Calculated properties

r2SCAN predicts that H2HfO6P2 (No. 14) has an electronic part of the relative permittivity at the r²SCAN level of 2.89.

PET-MAD (on structures that it relaxed, not DFT) predicts that the (0001) facet of aluminum diboride (AlB2) (No. 191) has a H2 dissociation barrier starting from the gas-phase molecule, with energies and relaxed structures from a machine-learned interatomic potential of 0.37 eV.

r2SCAN gives CaO3Po (No. 62) an atomic volume of 15.1 Å³ per atom.

Our DFT code (r²SCAN) predicts that the Pt/2-layer ZnS/GaP(110) stack has an n-type Schottky barrier height of 1.63 eV.

r2SCAN gives LiGe2N3 (C2/m) a net spin moment of 0.00 μB/atom.

r2SCAN gives yttrium platinum borocarbide (YPt2B2C) (No. 139) an atomic volume of 12.8 Å³ per atom.

PET-MAD, on a structure that it relaxed and DFT didn't predicts that the MnP-type molybdenum monoarsenide(101) surface has an E_ads(C) (MLIP relaxation and energy) of 2.17 eV, an E_ads(O) (MLIP relaxation and energy) of -1.12 eV and an adsorption energy of C relative to that of O from a machine-learned potential (structures relaxed with the same potential) of 3.29 eV.

rev-vdW-DF2 gives PbAc2I2 (P-3m1) an atomic volume of 44.0 Å³ per atom.

r2SCAN gives BaCeN2 (No. 129) a density of 6.07 g cm⁻³, an energy above the convex hull of competing phases of 25 meV atom⁻¹ and a cohesive energy of 5.15 eV per atom.

G₀W₀@r²SCAN gives HgZnO2 (R-3m) (start: r²SCAN) a minimum direct G0W0 band gap (r2SCAN starting point) of 2.31 eV and an offset of the smallest direct gap above the band gap in G0W0 starting from r2SCAN of 0.06 eV.

RPBE predicts that the DyPPt(10-11) surface (No. 187) has an energy of nitrogen adsorption with the revised Perdew–Burke–Ernzerhof (RPBE) functional of -0.28 eV.

Our DFT code (PBEsol) gives C: diamond with 1 S, 2 Si and 1 H added, and 3 C removed, in charge state −1, structure b117cd an energy relative to the initial configuration of -7.01 eV.

r2SCAN gives MgO2Rb2 (No. 72) a calculated energy gap of 3.18 eV.

VASP (PBEsol) gives Be-doped GaP (10^19.8 cm⁻³) grown at 1000 °C with an anion share of 0.35 a log10 of the hole concentration in cm⁻³ of 19.80, a base-10 logarithm of the equilibrium solubility in cm⁻³ of 20.57 and a dopant supersaturation of -0.387 eV.

r2SCAN predicts that the B4C3La3Ni4(001) surface (No. 139) (non-spin-polarized) has a surface energy σ of 0.93 J m⁻².

Our DFT code (PBE-D3) predicts that GeMe3(N1CCCC1), 250 °C has a TS energy on the oxide surface of 0.00 eV, a reaction energy ΔE on oxide of -0.49 eV, a log₁₀(selectivity for oxide) of 7.75 and a log₁₀(fraction of the slower surface coated) of -7.26.

r2SCAN gives Ni6SiTi (No. 225) an average vacancy-set energy of 1.61 eV.

r²SCAN+rVV10 gives lithium metaphosphate (LiPO3) (No. 144) a formation energy from the elements of -2.45 eV per atom. When LiPO3 (monoclinic, P2/c) is measured, the formation enthalpy is -1254.8 kJ/mol (298 K).

r²SCAN, against HSE06's band edges gives a P-on-S substitution in zinc thioaluminate (ZnAl2S4) (No. 4) a donor ionisation energy (E_C − E_D) of 3.83 eV, a dopant's acceptor transition level relative to the VBM of 0.93 eV and a deepest defect energy level (above the VBM or below the CBM, whichever is closer) of 0.93 eV.

r2SCAN predicts that Al2F7Na (No. 74) has a formation energy from the elements of -3.70 eV per atom.

PBE predicts that AgGeY (No. 189) has an atomic volume of 20.9 Å³ per atom.

r2SCAN gives the (105) surface of TbFe2Si2 (I4/mmm) (no spin) a surface energy σ of 2.00 J m⁻².

PBEsol interface lineup with HSE06 bulk band edges including spin-orbit coupling predicts that the Zr-first Sc3Si5/Si interface with 1/3 Al in plane 1 and a doping concentration of 3 × 10²⁰ cm⁻³ has an n-type Schottky barrier height of 0.361 eV.

r2SCAN gives ramsdellite TiO2 (Pnma) a density of 3.90 g cm⁻³, an energy above the convex hull of competing phases of 57 meV atom⁻¹ and a cohesive energy of 6.72 eV per atom. Measurements on TiO2 (Pnma) find a density of 3.87 g/cm³ (TiO2-R (ramsdellite)). Measurements on TiO2 (rutile, P42/mnm) find a cohesive energy of 6.6 eV per atom.

HSE06 gives Pb2InBr5 (I4/mcm) a calculated energy gap of 3.28 eV.

r²SCAN+U predicts that double perovskite Ba2MnMoO6 (Fm-3m) has a maximum local magnetic moment of 4.22 μB, a saturation magnetic polarisation J_s of 0.00 T and an energy by which FM order is favored over the best competing order of -12 meV per magnetic atom. As measured, it has an ordered moment of 4.04 μB (cubic rock-salt-ordered double perovskite, powder, for Mn, neutron diffraction).

PBE predicts that PRhY (No. 189) has a density of 7.15 g cm⁻³, an energy above the convex hull of competing phases of 35 meV atom⁻¹, a cohesive energy of 5.71 eV per atom and a DOS(E_F) of 0.77 per eV per atom.

r2SCAN gives the (0001) surface of RbCu6Sb2 (R-3m) (another cut) (remark: perhaps lowered by a distortion) a surface energy σ of 0.45 J m⁻².

the study of a defect in HSE06 (on r²SCAN+rVV10's structures) predicts that a H interstitial defect in ordered Rb0.25K0.75Se (No. 5) has a donor level below the CBM (HSE06) of 1.62 eV, a defect acceptor charge transition level (CTL) relative to E_V from the HSE06 hybrid functional of 0.90 eV and a deepest defect level from the nearest band edge (HSE06) of 0.90 eV.

r2SCAN gives the theta-copper dialuminide(211) surface a surface energy σ of 1.25 J m⁻².

r²SCAN+D4 gives AsSe2Ta2 (No. 160) a net spin moment of 0.00 μB/atom.

PBE gives rock salt zinc sulfide (No. 225) a formation energy from the elements of -0.50 eV per atom. Experiment gives ZnS (sphalerite, F-43m) a formation enthalpy of -205.98 kJ/mol (298.15 K).